Crystal & Symmetry & Case & experiment & Theory & Cell volume per atom [Å3/atom] \\
\hline
TaNi2 & I4/mmm & - & volume 13.11 Å³/atom (diffraction) & r2SCAN meta-GGA & 12.9 \\
monoclinic Ga$_2$Se$_5$ & C2 & - & - & r2SCAN+rVV10 & 25.2 \\
RbHgI3 & P21/c & - & - & r2SCAN+rVV10 & 42.6 \\
Li3ZnGa6 & R-3m & - & - & r2SCAN+rVV10 & 17.1 \\
rhombohedral Sc$_3$InS$_6$ & R3 & - & - & r2SCAN meta-GGA & 21.5 \\
hexagonal Co$_2$Si$_3$ & P6$_3$/mmc & spin polarization neglected & - & r2SCAN meta-GGA & 12.5 \\
tetragonal Ti$_2$NbBi & P4/mmm & - & - & DFT (PBEsol) & 18.4 \\
cubic Pr$_3$Sn & Pm-3m & - & volume 31.06 Å³/atom (diffraction) & r2SCAN meta-GGA & 31.0 \\
trigonal SrGeTeO$_6$ & P312 & - & volume 13.34 Å³/atom (diffraction) & HSE06+D3 & 13.1 \\
zincblende magnesium telluride & - & spin polarization neglected & MgTe (P63mc): volume 32.42 Å³/atom (diffraction) & r2SCAN+rVV10 & 33.4 \\
orthorhombic BiInS$_2$ & Cmcm & - & - & r2SCAN+rVV10 & 25.2 \\
orthorhombic MgPt$_2$Ge & Cmcm & - & - & r2SCAN meta-GGA & 16.1 \\